Simulation summary

DD-r2SCANH run on monoclinic rubidium potassium thallium iodide RbK2Tl3I6 (space group C2/m) finished: calculated VBM–CBM gap = 4.80 eV
LDA run on CuSn3 (space group Pm-3m) (remark: doubtful: it includes the strain energy of another functional's geometry) finished: formation energy from the elements = 0.34 eV per atom
r2SCAN run on hexagonal zirconium chromium antimonide Zr6CrSb2 (space group P-62m) finished: lattice parameter a = 7.787 Å, length of lattice vector c = 3.691 Å, crystallographic density Dx = 7.220 g/cc, nearest-neighbor distance averaged over all atoms = 2.838 Å, minimum first-shell distance around Cr = 2.624 Å, maximum distance from Cr to its first-shell neighbors = 2.624 Å
LDA run on orthorhombic ordered Sr1.5Ca0.5Au3Ag (space group F222), at 1 GPa finished: calculated VBM–CBM gap = 0.00 eV
r2SCAN run on tetragonal TiMo2Al2 intermetallic (space group P4/mbm) finished: cell volume per atom = 15.5 Å^3/atom
r2SCAN run on rhombohedral RuNiGe2Si2 (space group R-3m) finished: D(E) averaged from about 0.2 eV below to about 0.2 eV above EF = 0.366 states/eV per atom
PBEsol run on scheelite-type LuVO4 (space group I41/a) finished: calculated lowest direct band-gap energy E_dir = 2.487 eV; vs observed: LuVO4 (I41/amd): band gap = 3.8 eV (single crystal)
PBEsol run on Sc4In3N7 (space group I4/mmm), +0.5% biaxial strain in the (001) plane finished: me* = 0.29 m₀
PET-OMat-S (machine-learned potential) run on trigonal Fe8PtNi intermetallic (space group P3m1) finished: lowest zone-centre optic mode frequency (negative when imaginary) = 31.76 1/cm
PBEsol run on tetragonal Mn2Fe2PtNi3 intermetallic (space group I4mm) finished: lowest zone-centre optic mode frequency (negative when imaginary) = 124.2 1/cm
BEEF-vdW run on monoclinic rubidium cobalt oxide RbCo3O6 (space group C2/m) finished: total magnetic moment per atom = 0.20 Bohr magnetons per atom
r2SCAN-L run on orthorhombic beryllium selenide BeSe2 (space group Pnnm), at 2 GPa finished: calculated lowest direct band-gap energy E_dir = 0.658 eV
PET-OMAD-S+D3(BJ) (machine-learned potential) run on Ga2Al2Se3S (space group P3m1), at 4 GPa finished: cell volume per atom = 20.7 Å^3/atom
TPSSh run on rhombohedral calcium titanium chloride CaTiCl6 (space group R-3) finished: calculated lowest direct band-gap energy E_dir = 3.109 eV
GW (G0W0 from HSE06) run on cubic Xe (space group Im-3m), at 0.5 GPa finished: calculated lowest direct band-gap energy E_dir = 9.627 eV, optical transition energy (median) = 13.33 eV; vs observed: Xe (Fm-3m) at ambient pressure: band gap = 9.33 eV (limit of the j=3/2 exciton series)
LDA run on trigonal silver chromium oxide Ag2CrO2 (space group P-3m1), ++− spin pattern finished: D(E) averaged from about 0.4 eV below to about 0.4 eV above EF = 0.524 states/eV per atom, spin polarization ratio near the Fermi energy = 16.73 %, maximum spin magnetic moment on a single atom = 2.071 μ_B
PBEsol+D3(BJ) run on orthorhombic BeSiN2 (space group Pca21) (remark: doubtful: it includes the strain energy of another functional's geometry) finished: ΔE relative to the Pna21 configuration = 120.0 meV per atom
HSEsol run on tetragonal Ti3MoRu3Co intermetallic (space group P4mm), +3% (100) biaxial strain finished: calculated VBM–CBM gap = 0.00 eV
DD-RSH-CAM run on Al2Ti2O7 (space group C2/c), at 3 GPa finished: calculated VBM–CBM gap = 6.90 eV
MACE-MPA-0 (machine-learned potential) run on rhombohedral ordered Mg0.25Hg0.75S (space group R3m), uniaxially strained by +2% along [1-100] finished: ΔE vs. the undeformed cell = 1.468 meV per atom, uniaxial stress σ (positive in tension) = 0.924 GPa
PBEsol run on cubic TiAuNiGa intermetallic (space group F-43m) finished: lowest zone-centre optic mode frequency (negative when imaginary) = 68.06 1/cm
HSEsol run on orthorhombic magnesium silicide Mg2Si (space group Pnma) finished: calculated VBM–CBM gap = 0.00 eV; vs observed: Mg2Si (antifluorite, Fm-3m): band gap = 0.77 eV (0 K, indirect)
PBEsol run on trigonal lanthanum iridium cobalt oxide LaIrCoO6 (space group P312) finished: cell volume per atom = 12.5 Å^3/atom
HSE06 run on trigonal magnesium hafnium nitride MgHfN2 (space group P3m1), -1.5% (11-20) biaxial strain finished: cell volume per atom = 12.1 Å^3/atom